Simulation summary

Calculations on PtMo2C (P-3m1, No. 164) with PET-OMAD-S (machine-learned potential) yield an E_form of -0.19 eV/atom.
Experiment gives U3O8 (Amm2) a band gap of 1.89 eV (film, UV-vis spectroscopy). Calculations on U3O8 (P-62m) with HSE06 hybrid DFT (remark: doubtful) yield a calculated largest spacing between adjacent energy levels near the Fermi level of 1.680 eV.
With PET-OMAD-S (machine-learned potential), we obtain for ordered PbSnSe0.5Te1.25S0.25 (C2/m, No. 12) an E_form of -0.37 eV/atom.
With r2SCAN meta-GGA, we obtain for the (11-20) facet of ZnRu4V3 (R-3m, No. 166) (10.5 Å thick film) a calculated Eg of 0.00 eV.